Simulation summary

Task: estimate the HSE result for trigonal ordered InAs0.5Sb0.5 (space group P3m1) (under biaxial strain of +3% in the (0001) plane).
Answer: calculated E_g 0.0 eV
As measured, InAs0.5Sb0.5 (alloy, zinc blende, F-43m) has a band gap of 0.11 eV (film, 5 K, magneto-infrared transmission).

Task: estimate the GGA-PBE result for tetragonal Hf4 N5 Nb1 (space group I4/mmm) (under biaxial strain of -1.2% in the (100) plane).
Answer: total energy per atom referenced to zero strain 5.337 meV atom⁻¹ and average in-plane stress (tensile positive) -6.161 GPa

Q: What does GGA-PBEsol give for ZrGeSb (space group P4/nmm) (+3% shear strain between [100] and [001])?
A: The D(E) averaged from about 0.2 eV below to about 0.2 eV above E_F is 0.346 states/eV per atom, the total energy per atom referenced to zero strain is 4.741 meV atom⁻¹ and the shear stress is 2.528 GPa.

Task: estimate the GFN1-xTB (tight binding) result for hexagonal Nb1 S8 W3 (space group P-6m2).
Answer: elastic tensor component C33 85.92 GPa and elastic tensor component C44 6.46 GPa

Task: estimate the PBE+D3(BJ) result for monoclinic Pt3 S6 Se2 Ta1 (space group P2/m) (+2% (100) biaxial strain, out-of-plane dimension fixed).
Answer: total energy per atom referenced to zero strain 8.093 meV atom⁻¹ and average in-plane stress (tensile positive) 3.526 GPa

Q: What does GGA-PBE give for tetragonal ordered Ba0.5Ca0.5SnO3 (space group P4/mmm)?
A: The calculated E_g is 0.8 eV.

Task: estimate the GGA-PBEsol result for trigonal ordered In0.5Ga0.5As (space group P3m1) (-1.5% (0001) biaxial strain, out-of-plane dimension fixed).
Answer: total energy per atom referenced to zero strain 5.395 meV atom⁻¹ and average in-plane stress (tensile positive) -2.307 GPa

Q: What does GGA-PBE give for Li3Pb (space group Fm-3m)?
A: The D(E) averaged from about 0.2 eV below to about 0.2 eV above E_F is 0.327 states/eV per atom and the Fermi velocity averaged over the Fermi surface is 8.214 10⁵ m/s.